Calculated properties

crystal	space group	system	functional	remark	result	experimental value
Sr2CeO4	Pbam	-	r²SCAN	-	κ_lat along the a axis at 300 K from the phonon Boltzmann equation in r2SCAN 5.47 W/(m·K); phonon thermal conductivity along b at 300 K from r²SCAN Boltzmann transport calculations 5.26 W/(m·K); lattice thermal conductivity κL in the c direction at 300 K from the phonon BTE with the r2SCAN functional 8.08 W/(m·K); phonon MFP at 50% of cumulative κL at 300 K from the Boltzmann transport equation with r2SCAN 34.9 nm; direction-averaged phonon thermal conductivity of the isotopically pure crystal at 300 K from the Boltzmann transport equation with r2SCAN 6.29 W/(m·K); four-phonon scattering fraction for heat-carrying modes at 300 K from the Boltzmann transport equation with r2SCAN 6.0 %	-
CoTmO3	Pnma	-	r2SCAN+rVV10	4f levels left out	calculated band gap 1.13 eV	-
Bi4Ti4Hf	I4/m	-	r²SCAN	-	elastic shear modulus 27 GPa; Young's modulus of elasticity 69 GPa	-
Rb2CdGeTe4	I-42m	-	r2SCAN, harmonic	-	lowest optical phonon frequency ω_opt(Γ) in r2SCAN (< 0 if imaginary) 40 1/cm; r2SCAN maximum zone-center phonon frequency without the nonanalytic correction 222 1/cm; lowest cell-doubling phonon frequency (r2SCAN, negative if imaginary) 24 1/cm; wavenumber of the largest imaginary mode at the r²SCAN level (written as negative, 0 if absent) 0 1/cm; highest phonon frequency calculated with r2SCAN 231 1/cm; ⟨ωph⟩ (r2SCAN) 95 1/cm	-
Gd4O4Se3	Amm2	-	r²SCAN	-	elastic shear modulus 35 GPa; Young's modulus of elasticity 94 GPa	-
β-TaLi3O4	C2/c	-	r²SCAN	-	volume per atom 9.3 Å³/atom	volume = 9.39 Å³/atom (diffraction)
wurtzite GaN	P63mc	temperature: 300	HSE06	-	lattice thermal conductivity (LTC) along the highest-LTC direction, HSE06-BTE, 300 K 236.68 W/(m·K); HSE06-BTE average κ_lat at 300 K with no isotope scattering 319.40 W/(m·K); four-phonon scattering fraction for heat-carrying phonons at 300 K (BTE, HSE06) 6.0 %; phonon MFP at 50% of cumulative κL at 300 K from the HSE06 Boltzmann transport equation 353.5 nm; BTE-calculated a-axis lattice thermal conductivity κL at T = 300 K at the HSE06 level 236.68 W/(m·K); bb component of the lattice thermal conductivity tensor at 300 K (BTE with HSE06 force constants) 236.68 W/(m·K)	thermal conductivity = 2 W/(cm K), or 200 W/(m K) (single crystal, 1e+18 carriers per cm³, in the basal plane, 298 K, n-type, laser flash)
Li2MnSnSe4	I-4	-	r2SCAN, with HSE06's ε∞	-	static dielectric constant κ 7.6	-